Calculated properties

fcc Ir [Fm-3m], -3% biaxial strain in the (110) plane by PBEsol => V/N 13.5 Å³ per atom [experiment: unstrained Ir (Fm-3m): volume 14.15 Å³/atom (diffraction)]
ordered Sc₂S₀.₅Se₂.₅ [C2/m] by PET-OMAD-S (machine-learned potential) => lowest q = 0 optical phonon frequency ν_opt (minus sign if imaginary) 62.57 cm^-1
Fe₃Se₃S [R-3m] by SCAN (remark: doubtful: it includes the strain energy of another functional's geometry) => formation energy -0.25 eV/atom
CePtPO [P4/nmm], at 8 GPa by r2SCAN => V/N 15.2 Å³ per atom
Zr₂GaB [R-3m] by HSE06 (remark: without LO-TO splitting) => ω_max(Γ) 507 cm^-1
La₃Rh₄Si₄ [Immm] by r2SCAN => V/N 19.6 Å³ per atom
CsLaSTe [R3m] by HSEsol => calculated E_g 2.23 eV
CaAg₂SnSe₄ [I-42m] by LDA => formation energy -0.56 eV/atom